- Ni$_{3}$Pt$_{7}$Si [Cmcm]: DFT (r2SCAN) (remark: the magnetic order is undecided) magnetic moment 0.00 μB per atom
- Sn$_{4}$SbTe$_{2}$ [R3m]: DFT (r2SCAN) enthalpy of formation -0.12 eV per atom
- PaGeTe [I4/mmm]: DFT (r2SCAN) modulus of elasticity in shear 53 GPa, elastic modulus 130 GPa
- Pb5ZrTi4O15 [Cmm2]: hybrid DFT (HSE06) calculated bandgap 3.21 eV
- Hf$_{3}$NbSi$_{4}$As$_{4}$ [C2/m]: DFT (r2SCAN) calculated density 8.34 g/cm^3, E$_{hull}$ (compound itself excluded from the hull) 12 meV/atom, E$_{coh}$ 5.36 eV per atom, density of states at the Fermi level 0.28 per eV per atom
- UAl$_{26}$B$_{54}$ [P6/mmm], NM calculation: DFT (r2SCAN) volume per atom 8.7 Å³/atom
- CuZnPS$_{4}$ [I$\bar{4}$]: hybrid DFT (HSE06) calculated minimum vertical gap between the valence and conduction bands 3.36 eV
- Bi$_{2}$Pt$_{2}$RhTe$_{4}$ [P$\bar{3}$m1]: r2SCAN+rVV10 magnetic moment 0.00 μB per atom
- Mg17AlTe18 [P2/m]: DFT (r2SCAN) incompressibility 29 GPa
- dibarium nitride [R$\bar{3}$m], scheme: MBD-FI, parts: layers: HSE06+TS (on r2SCAN+rVV10's structures) exfoliation energy per unit area (HSE06+TS-vdW) 112.0 meV/Å²
- HgZn$_{17}$PdTe$_{18}$ [Pmn2$_{1}$]: DFT (r2SCAN) modulus of elasticity in shear 23 GPa, elastic modulus 60 GPa
- BaCo2P2 [I4/mmm]: DFT (r2SCAN) incompressibility 89 GPa
- AgHgZnGaSe4 [I-4]: DD-r2SCANH with spin-orbit coupling DD-r²SCANH E$_{g}$(min. direct) − E$_{g}$(fundamental) 0.00 eV
- TeO3 [R-3c]: hybrid DFT (HSE06) calculated minimum vertical gap between the valence and conduction bands 2.95 eV, calculated band gap with SOC 2.94 eV [observed: band gap 3.1 eV (reanalysis of a published diffuse reflectance spectrum)]
- NaCo4Al2Te2 [P4/mmm]: DFT (r2SCAN) calculated density 6.17 g/cm^3, E$_{coh}$ 3.79 eV per atom, density of states at the Fermi level 0.182 per eV per atom
- Cs2BaSiO4 [Cmce]: hybrid DFT (HSE06) calculated minimum vertical gap between the valence and conduction bands 4.99 eV
- Hf$_{3}$V$_{2}$Si$_{3}$ [P6$_{3}$/mcm]: DFT (r2SCAN) mean E$_{vac}$ for a set of vacancies 2.74 eV
- SrSnTe2 [R-3m], (10-11) surface: r2SCAN+rVV10 surface formation energy 0.44 J/m²
- Y2O2(O2) [C2/m]: r2SCAN+rVV10 volume per atom 12.7 Å³/atom [observed: Y2O2(O2) (P21/c): volume 17.16 Å³/atom (diffraction)]
- Ba3Si4C6 [P6/mmm]: DFT (r2SCAN) calculated density 4.10 g/cm^3, E$_{hull}$ (compound itself excluded from the hull) 52 meV/atom, E$_{coh}$ 5.69 eV per atom, density of states at the Fermi level 0.36 per eV per atom
- Co2GeSe [Pmn21]: r2SCAN+rVV10 enthalpy of formation -0.10 eV per atom
- Li2MoO4 [Fd-3m], (210) surface: r2SCAN+U+rVV10 (remark: perhaps lowered by a distortion) surface formation energy 0.75 J/m²
- Sc$_{6}$Al$_{2}$O [Fm$\bar{3}$m]: DFT (r2SCAN) enthalpy of formation -0.96 eV per atom
- GaCl3 [R-3]: TASK calculated TASK lowest direct band gap minus fundamental band gap 0.10 eV